Calculated properties

Within MACE-MPA-0 (machine-learned potential), W3TaTi (space group Fmm2) is found to have a formation energy from the elements of -0.04 eV atom⁻¹.
B19 TiPt (space group Pmma) was studied in OFR2, where its computed band gap E_g equals 0.00 eV.
Al2Mg2Se5 (space group P-3m1) (at 3 GPa) was studied in PBEsol+D3(BJ), where its hole effective mass (harmonic mean over directions) equals 0.586 m0.
In experiments on C6H8N8O8 (C2/m), the volume is 9.69 Å³/atom (294 K, diffraction). C6H8N8O8 (space group C2/m) was studied in HSE06+D3, where its atomic volume equals 9.6 A^3/atom.